Calculated properties

1. CuSiO3 in Pmma, Au substituting for Cu, 1 in 6: HSE06 (remark: not the ground state; doubtful) calculated largest spacing between adjacent energy levels near the Fermi level 2.392 eV [experimental value: undoped CuSiO3 (dehydrated dioptase, R-3): band gap = 3.52 eV (powder, 300 K, UV-VIS reflectance)]
2. WMoSe2Te2 in P-3m1, Nb substituting for W, 1 in 6: RS-DDH calculated largest spacing between adjacent energy levels near the Fermi level 0.410 eV, calculated ε(lowest unoccupied) − ε(highest occupied) 0.000 eV
3. RhZn$_{8}$ in I4/mmm, no. 139, (100) surface, 8.2 Å thick film: LDA (remark: doubtful: it includes the strain energy of another functional's geometry) surface energy per unit area 1.40 J m-2
4. Hf6In5Sb in Cmmm, (010) surface, 19.8 Å film: r²SCAN WF 3.87 eV
5. montebrasite (LiHAlPO₅), neutral antisite Li on the Al sublattice (LiAl) (site 1 of 2), 36-atom supercell: LDA total spin moment per cell 2.001 μ_B, maximum site-projected spin moment 0.158 μ_B
6. Au2Cu2Al3InTe8 in C2: vdW-DF3-opt2 (remark: doubtful: it includes the strain energy of another functional's geometry) ΔH$_{mix}$ relative to AuCuIn$_{2}$Te$_{4}$ (I$\bar{4}$) and AuCuAl$_{2}$Te$_{4}$ (I$\bar{4}$) 5.979 meV per atom
7. Sc$_{3}$Ru$_{2}$Pt in P4/mmm, no. 123: PBEsol formation energy per atom -0.81 eV/atom
8. ScCu$_{9}$In$_{2}$ in C2/m, no. 12, neutral Cu monovacancy (site 1 of 3), 36-atom host supercell, chemical potentials taken from the elemental phases: HSE06 (remark: doubtful: it includes the strain energy of another functional's geometry) formation energy 0.28 eV
9. NaGeSbO$_{5}$ in C2/c, no. 15, Ga-for-Ge substitution, site fraction 1/6: PET-OMat-S (machine-learned potential) energy of substitution 1.19 eV
10. corundum-type indium(III) oxide, Ca-for-In substitution, site fraction 1/16: DD-r2SCANH calculated ε(lowest unoccupied) − ε(highest occupied) 0.000 eV, total spin moment per cell 1 μ_B, maximum site-projected spin moment 0.121 μ_B
11. Ti$_{2}$NbGe$_{2}$ in P4/mbm, no. 127, (100) surface, 10.2 Å thick film: LDA (remark: doubtful: it includes the strain energy of another functional's geometry) surface energy per unit area 2.66 J m-2
12. CaY$_{2}$ZrP$_{4}$ in P2/m, no. 10, neutral Y monovacancy (site 2 of 2), 32-atom host supercell, chemical potentials taken from the elemental phases: r²SCAN formation energy 7.78 eV
13. Ti$_{2}$Rh$_{3}$Cu in P$\bar{3}$m1, no. 164, neutral Ti-on-Cu antisite defect, 36-atom host supercell, chemical potentials taken from the elemental phases: PBEsol formation energy -0.50 eV
14. YSI, Br-for-S substitution in a sheet, site fraction 1/12: r²SCAN energy of substitution 1.64 eV
15. Mo$_{2}$GaC MAX phase in P6$_{3}$/mmc, no. 194, In-for-Mo substitution, site fraction 1/16: HSEsol density of states within about 0.4 eV of the Fermi energy 0.430 states/eV per atom
16. GaAl$_{5}$As$_{2}$Sb$_{4}$ in P3m1, no. 156, Zn-for-Ga substitution, site fraction 1/4: PBEsol (remark: doubtful: the moment doesn't fit the electron count, so bands are partly filled on this k-mesh) total spin moment per cell 0.516 μ_B, maximum site-projected spin moment 0.039 μ_B